DFT results

Th2N2S in P-3m1 was studied in DFT-r2SCAN, where its formation energy equals -2.27 eV/atom. Within DFT-r2SCAN, TiHfN2 in P6_3/mmc is found to have a formation energy of -1.88 eV/atom. Within DFT-r2SCAN, MgSb2O6 in P-31m is found to have a formation energy of -1.88 eV/atom. Experiment gives MgSb2O6 (P42/mnm) a formation enthalpy of -1733 kJ/mol (at 298 K, from the Gibbs energy and entropy). Nb5Ti5Ge6 in Cm was studied in DFT-r2SCAN, where its formation energy equals -0.63 eV/atom.